SnIrTa (F-43m, cubic); HSE; calculated least direct gap 2.34 eV; density 13.87 g/cm³; vs measured: smallest direct gap = 2.4 eV (powder, diffuse reflectance)
MnRa<sub>2</sub>O<sub>4</sub> (Imm2, orthorhombic); r²SCAN+rVV10; calculated least direct gap 0.93 eV
europium(II) phosphate (Eu<sub>3</sub>(PO<sub>4</sub>)<sub>2</sub>) (P-3m1, trigonal); r²SCAN+rVV10; calculated least direct gap 0.81 eV
LaCs<sub>3</sub>Cl<sub>6</sub> (Fm-3m, cubic); HSE; calculated least direct gap 6.00 eV